tetragonal Ta2Ir12AlGa [#139] | PET-OMat-S (machine-learned potential) | frequency of the lowest Γ-point optical mode (negative values denote imaginary frequencies) 85.78 1/cm
orthorhombic Bi2Te3 (bismuth(III) telluride) [#43], +2% biaxial strain in the (100) plane | r²SCAN | theoretical energy band gap 0.52 eV; vs measured: unstrained Bi2Te3 (phase not stated): band gap 0.15 eV (approximate value)
RbMg4Bi3 [P4/mmm] | DFT-LDA | hole eff. mass (directional harmonic avg.) 0.114 m_0
rhombohedral Pb4GeS4Se [#160] | PET-OMat-S (machine-learned potential) (remark: without LO-TO splitting) | highest-frequency Γ mode without LO–TO splitting 235 1/cm
trigonal Gd2Pd6In [#164] | r²SCAN (remark: doubtful) | D(E) averaged from about 0.2 eV below to about 0.2 eV above E_F 0.355 states/eV per atom
tetragonal CdGeS2 [#123] | GAM | second-order elastic constant C33 101.7 GPa | second-order elastic constant C44 32.03 GPa | ν_H 0.252 | polycrystalline P-wave velocity 4.595 km/s | transverse sound velocity v_t of the polycrystalline aggregate 2.647 km/s | Θ_D (elastic) 313.0 K
monoclinic V9Ir [#12] | SG4 | V/N 13.0 Å³ per atom
Mg4CuO5 [I4/m] | PBEsol+DMFT | largest persistent d-electron local moment in the paramagnet 0.931 Bohr magnetons | largest equal-time local magnetic moment of any d shell 0.966 Bohr magnetons
TaRu7 [Fm-3m] | GGA-PBEsol | D(E) averaged from about 0.2 eV below to about 0.2 eV above E_F 0.959 states/eV per atom
InBi [P4/nmm], +3% biaxial strain in the (100) plane | GGA-PBEsol | lattice parameter c 5.057 Å | ρ_calc 8.928 g/cc | average nearest-neighbor distance 3.106 Å | min. In–1NN distance 3.106 Å | first-shell In bond distance (max.) 4.055 Å | relative change in the (100) interplanar spacing -3.090 %; vs measured: unstrained InBi (B10, P4/nmm): a = 5.015, c = 4.771 Å
cubic LiAg2 [#227] | r²SCAN (remark: without LO-TO splitting) | highest-frequency Γ mode without LO–TO splitting 253 1/cm
wolframite-type zinc tungsten oxide | r²SCAN | V/N 11.0 Å³ per atom; vs measured: volume 11.07 Å³/atom (293 K, diffraction)
tetragonal HfMn2Zn3 [#123], on the lattice of HfTi2Zn3 | r²SCAN | second-order elastic constant C13 71.89 GPa | second-order elastic constant C33 91.33 GPa | second-order elastic constant C44 82.09 GPa | max. atomic spin moment m_s 3.973 Bohr magnetons | ν_H 0.292
Cd2Sn2AsSb3 [C2], -2.25% biaxial strain in the (100) plane, other dimensions held | SG4 | E_strain 11.34 meV/atom | mean biaxial stress (tension positive) -2.492 GPa
cubic RhNi7 [#225] | DFT-LDA | theoretical energy band gap 0.00 eV
cubic LaZr [#221] | r²SCAN | V/N 28.4 Å³ per atom
trigonal Cd2Zn2SSe3 [#156] | GGA-PBEsol | Θ_D (elastic) 224.6 K
cinnabar (HgS) [P3221], -0.75% biaxial strain in the (11-20) plane | r2SCANh | theoretical energy band gap 2.48 eV; vs measured: unstrained HgS (red HgS, P3121): band gap 2.1 eV
Sr2HfNiO6 [P4/mmm] | MS0 (remark: doubtful: the average over energy may be far from the value at the Fermi level itself, and can even change the other way) | D(E) averaged from about 0.2 eV below to about 0.2 eV above E_F 0.318 states/eV per atom
orthorhombic Li3NpSe4 [#69] | PBEsol+SOC | theoretical energy band gap 0.00 eV
alpha-Ga2O3 [R-3c], -2.4% biaxial strain in the (10-10) plane | GGA-PBEsol | theoretical energy band gap 2.87 eV; vs measured: unstrained Ga2O3 (α, corundum, R-3c): band gap 5.1 eV
tetragonal Hg5Cu3 [#123] | HSE (remark: doubtful: it relaxed to a cell whose proportions differ from the given one's by over 8%) | E_f 0.09 eV/atom
monoclinic PbH4 [#15], at 1 GPa | optB88-vdW | V/N 13.9 Å³ per atom
trigonal TaMoFe4 [#164], -1.2% biaxial strain in the (0001) plane | EAM (force field) | V/N 12.9 Å³ per atom
RhNiPt2Al4 [Imm2] | GGA-PBEsol (remark: without LO-TO splitting) | highest-frequency Γ mode without LO–TO splitting 377 1/cm
K2RuO2F4 [C2/m] | MACE-MPA-0 (machine-learned potential) | frequency of the lowest Γ-point optical mode (negative values denote imaginary frequencies) 61.02 1/cm
monoclinic GeH3BCl5NSi [#11] | r2SCAN+D3(BJ) | mean bond length between the Ge site and its 3 nearest neighbours 1.510 Å
trigonal Rb2Ge2PAs [#156] | r²SCAN | second-order elastic constant C33 64.95 GPa | second-order elastic constant C44 22.80 GPa | ν_H 0.232 | polycrystalline P-wave velocity 4.047 km/s | transverse sound velocity v_t of the polycrystalline aggregate 2.389 km/s | Θ_D (elastic) 259.6 K
monoclinic BiS (bismuth monosulfide) [#12] | rVV10 | mean bond length between the Bi site and its 3 nearest neighbours 2.844 Å
orthorhombic LaY2RhPd2Al3 [#38] | OFR2 | theoretical energy band gap 0.00 eV
tetragonal NaAu5Zn [#119], on the lattice of SrAu5Zn | r²SCAN | 589 nm reflectivity 70.60 % | real part of the complex refractive index at 589 nm 1.837 | extinction coefficient at 589 nm 4.116 | real part of the complex refractive index at 193 nm 1.018 | extinction coefficient at 193 nm 1.359
tetragonal SiH8 [#119], at 2 GPa | G0W0+BSE | binding energy E_bind of the lowest momentum-direct exciton 1.792 eV | optical gap (lowest bright exciton) 8.834 eV | n_BSE(589 nm) 1.623